crystal & space group & case & theory & result & experiment \\
\hline
Al4P2AsSb & Amm2 & +1.5% biaxial strain in the (001) plane & DFT-r2SCAN & lowest optical phonon at the zone centre (negative if imaginary) 67.77 cm⁻¹; mean lattice thermal conductivity at 300 K 40.25 W/(m K); mean lattice thermal conductivity at 300 K with a single isotope of each element 41.01 W/(m K) & - \\
trigonal Ga3AsSb2 & P3m1, trigonal & at 8 GPa & DFT-HSE06 & volume 24.2 Å³/atom & - \\
ScSbSe & I4/mmm & - & DFT (LDA) & density of states within about 0.2 eV of the Fermi level 0.081 states/eV per atom & - \\
trigonal Al3PAs2 & P3m1, trigonal & - & DFT-HSE06 & calculated band gap 2.27 eV & - \\
Hf3PbO8 & Immm & -2% biaxial strain in the (001) plane & DFT-HSE06 & calculated smallest direct gap 3.340 eV & - \\
monoclinic Ge2TeSe & Pm, monoclinic & - & DFT-PBEsol & bulk modulus 43 GPa & Ge2TeSe (alloy, R3m): bulk modulus 43 GPa (synchrotron powder XRD in a diamond anvil cell) \\
hexagonal Mg3HgO4 & P-6m2, hexagonal & - & DFT-PBEsol & mean electron mass 0.16 m_e & - \\
palmierite-type barium orthovanadate & - & -0.5% biaxial strain in the (0001) plane & DFT-r2SCAN & volume 15.8 Å³/atom & unstrained Ba3V2O8 (R-3m): volume 15.79 Å³/atom (diffraction) \\